Formula & Symmetry & Theory & Atomic volume [Å³ per atom] & lab value \\
\hline
Bi1 Er1 Pd1 & F-43m, cubic & r2SCAN+D4 & 24.1 & - \\
Sc5 Si3 & P63/mcm, hexagonal & BEEF-vdW & 19.5 & - \\
zinc-blende aluminum monophosphide & F-43m, cubic & revTPSS & 20.6 & - \\
MnGeP2 & I-42d & B3LYP & 21.9 & - \\
KF & Fm-3m & r2SCANh & 18.7 & volume 19.11 Å³/atom (diffraction) \\
Ba9SrTi10O30 & P4 & HSE06+D3 & 12.3 & - \\
A15 Cr3Ga & Pm-3n & PET-OMat (a learned potential that was trained on PBE), at its own relaxed structure and not DFT's & 12.1 & volume 12.58 Å³/atom (diffraction) \\
TeI4 & I41/amd & rev-vdW-DF2 & 41.7 & - \\
mercury(II) sulfate (HgSO4) & Pmn21, orthorhombic & DFT-PBEsol & 12.8 & volume 12.65 Å³/atom (diffraction) \\
Ba2 Ga1 Te5 Y1 & Cmc21, orthorhombic & DFT-PBEsol & 34.1 & volume 34.73 Å³/atom (153 K, diffraction) \\
Ga4 S7 Sn1 & Pc, monoclinic & revPBE & 25.6 & volume 22.91 Å³/atom (293 K, diffraction) \\
ε-Cu3Sn & Cmcm & r2SCANh & 14.0 & volume 14.29 Å³/atom (293 K, diffraction) \\
Al1 Li1 O6 Si2 & C2/c, monoclinic & vdW-DF2 & 10.3 & volume 9.73 Å³/atom (293 K, diffraction) \\
Ca1 N2 Zn2 & P-3m1, trigonal & revPBE & 12.9 & - \\
CoP2 & P21/c & revTPSS & 12.7 & - \\
FeB-type YPt & - & PBE0 & 22.1 & - \\
caesium manganese bromide (CsMnBr3) & P63/mmc, hexagonal & rev-vdW-DF2 & 31.6 & volume 32.76 Å³/atom (diffraction) \\
W5B21 & P63/m & r2SCAN0 & 8.4 & - \\
B1 Pt2 & P63/mmc, hexagonal & r2SCANh & 12.7 & - \\
γ'-MoC & P63/mmc & r2SCAN+rVV10 & 10.4 & - \\
TiMn2 & P63/mmc & PET-OMat (a learned potential that was trained on PBE), at its own relaxed structure and not DFT's & 12.6 & volume 13.38 Å³/atom (diffraction) \\
fluorite-type lutetium dihydride & - & BLYP & 10.8 & volume 10.62 Å³/atom (diffraction) \\
MgCu2-type ScNi2 & - & HSE06+D3 & 12.8 & volume 13.84 Å³/atom (diffraction) \\
fluorite-type mercury difluoride & - & hybrid DFT (HSE06) & 14.4 & volume 14.17 Å³/atom (diffraction) \\
rock-salt SrO & Fm-3m & SCAN & 17.0 & volume 17.19 Å³/atom (298 K, diffraction) \\
Br5 Rb1 Sn2 & I4/mcm, tetragonal & hybrid DFT (HSE06) & 34.9 & - \\
A15 triniobium aluminide & Pm-3n, cubic & PET-OMat (a learned potential that was trained on PBE), at its own relaxed structure and not DFT's & 17.7 & - \\
Au2 Nb1 & P6/mmm, hexagonal & AM05 & 16.7 & volume 16.69 Å³/atom (diffraction) \\
Au2 Ge2 La1 & I4/mmm, tetragonal & r2SCAN+D4 & 20.7 & - \\
Ca3Fe2Si3O12 & Ia-3d & r2SCAN+D4 & 10.9 & volume 10.97 Å³/atom (293 K, diffraction) \\
beta-K2SO4-type dibarium silicate & - & r2SCAN+D4 & 15.8 & volume 15.84 Å³/atom (diffraction) \\
hexagonal titanium diboride & - & rev-vdW-DF2 & 8.5 & volume 8.55 Å³/atom (diffraction) \\